[SevenNet-0 (machine-learned potential)] CoGa2Al6 (P-62m) (remark: doubtful: it relaxed to a cell whose proportions differ from the given one's by over 8%; without LO-TO splitting): highest Γ-point phonon frequency = 286 1/cm
[DFT (LDA)] Cs3SO4F (P-43m) (remark: without LO-TO splitting): highest Γ-point phonon frequency = 1055 1/cm
[DFT-PBEsol] BaSr₂ZrAl₂O₉ (P-3m1, #164) (remark: without LO-TO splitting): highest Γ-point phonon frequency = 767 1/cm
[PET-OMat-S (machine-learned potential)] Pb2Fe2OS2F2 (I4/mmm), on the lattice of Ba2Fe2OS2F2 (remark: without LO-TO splitting): highest Γ-point phonon frequency = 426 1/cm
[PET-OMat-S (machine-learned potential)] CaZrSb (P4/nmm) (remark: without LO-TO splitting): highest Γ-point phonon frequency = 221 1/cm
[HISS+SOC] CsBrF₆ (R-3m, #166), (11-20) biaxial strain, ε∥ = +2.25%, ε⊥ = 0 (remark: without LO-TO splitting): highest Γ-point phonon frequency = 619 1/cm [expt.: unstrained CsBrF6 (R-3): highest zone-centre phonon = 562 cm⁻¹ (powder, Raman)]
[PET-OMAD-S (machine-learned potential)] CsBr₃ (P-1, #2) (remark: without LO-TO splitting): highest Γ-point phonon frequency = 174 1/cm
[DFT-r2SCAN] Ca₃Al₂Te₆ (R3, #146) (remark: without LO-TO splitting): highest Γ-point phonon frequency = 332 1/cm
[DFT-PBEsol] CuGa₃As₂Te₂ (P-4m2, #115), +1% biaxial strain parallel to (110) (remark: without LO-TO splitting): highest Γ-point phonon frequency = 251 1/cm
[HSE06+D3(BJ)] HfPt₃S₈ (P-3m1, #164), (0001) biaxial strain, ε∥ = +3%, ε⊥ = 0 (remark: without LO-TO splitting): highest Γ-point phonon frequency = 352 1/cm
[r2SCAN+D3(BJ)-ATM] CsCaAt₃ (P6₃/mmc, #194) (remark: without LO-TO splitting): highest Γ-point phonon frequency = 230 1/cm
[PET-OMat-S (machine-learned potential)] Rb2TiBr4I2 (C2/m) (remark: without LO-TO splitting): highest Γ-point phonon frequency = 249 1/cm
[PET-OMAD-S (machine-learned potential)] SrMgAu2Si2 (P-3m1) (remark: without LO-TO splitting): highest Γ-point phonon frequency = 284 1/cm
[r2SCAN+D3(BJ)] Be₄Si₃CN₈ (C2, #5), -3.6% [001] uniaxial strain (remark: without LO-TO splitting): highest Γ-point phonon frequency = 1095 1/cm
[PBEsol+D4] NS (P2₁/c, #14), under an applied pressure of 6 GPa (remark: without LO-TO splitting): highest Γ-point phonon frequency = 952 1/cm
[DFT-PBEsol] Mo₂Rh₃Ag₃ (Amm2, #38) (remark: without LO-TO splitting): highest Γ-point phonon frequency = 241 1/cm
[DFT-PBEsol] Sr₂Zn (I4/mcm, #140) (remark: without LO-TO splitting): highest Γ-point phonon frequency = 114 1/cm
[DFT-PBEsol] In2Ga4AlN7 (Imm2) (remark: without LO-TO splitting): highest Γ-point phonon frequency = 722 1/cm
[DFT-r2SCAN] MgLa2HfO6 (R-3) (remark: without LO-TO splitting): highest Γ-point phonon frequency = 718 1/cm
[DFT-HSE06] ZnGaAlS₂O₂ (C2, #5), +1% biaxial strain parallel to (001) (remark: without LO-TO splitting): highest Γ-point phonon frequency = 699 1/cm
[DFT-PBEsol] Zr2PtSi2 (P4/mbm) (remark: without LO-TO splitting): highest Γ-point phonon frequency = 448 1/cm
[DFT-PBEsol] HfCuSn (P63mc) (remark: without LO-TO splitting): highest Γ-point phonon frequency = 214 1/cm
[DFT-PBEsol] LaInS₂ (P6₃/mmc, #194) (remark: without LO-TO splitting): highest Γ-point phonon frequency = 257 1/cm
[DFT-PBEsol] NaCeS₂ (R-3m, #166) (remark: without LO-TO splitting): highest Γ-point phonon frequency = 248 1/cm